Computed values

With HSE06, we obtain for monoclinic Sr<sub>2</sub>ZnCdO<sub>2</sub>S<sub>2</sub> [Cm] a calculated electronic band gap of 3.29 eV.

Calculations on Rh6ZnGaSn4 [P6/mmm] with LDA (VWN) yield a calculated electronic band gap of 0.00 eV.

Calculations on monoclinic Ge<sub>4</sub>Si<sub>3</sub>C [Pm] with GFN1-xTB (tight binding) (remark: doubtful: it relaxed to a cell whose proportions differ from the given one's by over 8%) yield a calculated electronic band gap of 0.00 eV.

Experimentally, unstrained Li2O (Fm-3m) has an optical gap of 6.6 eV (optical absorption). Calculations on Li2O [Fm-3m] (-1.5% biaxial strain in the (110) plane) with HSE06 yield a calculated electronic band gap of 6.65 eV.

Calculations on In2AlGaTe4 [P1] with MGGAC yield a calculated electronic band gap of 0.44 eV.

With LDA, we obtain for cubic ZrMoZn<sub>4</sub> [F-43m] ((111) biaxial strain, ε = +0.5%) a calculated electronic band gap of 0.00 eV.

Calculations on WMoRu4Ag2 [Amm2] with MS-PBEl yield a calculated electronic band gap of 0.00 eV.

With PBEsol, we obtain for LuInGa2N4 [I-4] a calculated electronic band gap of 1.45 eV.